Simulation summary

Calculations on Cd2SnGeAs4 (I-4) with TM yield a mean atomic volume of 26.4 A^3/atom.

With DFT (r2SCAN), we obtain for Cd6HfO8 (Fm-3m) a birefringence n∥ − n⊥ relative to the optic axis of 0.000.

Calculations on InVO4 (Cmcm) (+0.8% uniaxial strain along [100]) with DFT (r2SCAN) yield a mean atomic volume of 13.6 A^3/atom. In the lab, unstrained InVO4 (Cmcm) shows a volume of 13.53 Å³/atom (diffraction).

Calculations on Nb4InGa (C2/m) with DFT (r2SCAN) (remark: without LO-TO splitting) yield a maximum zone-center phonon frequency (no LO-TO splitting) of 221 cm⁻¹.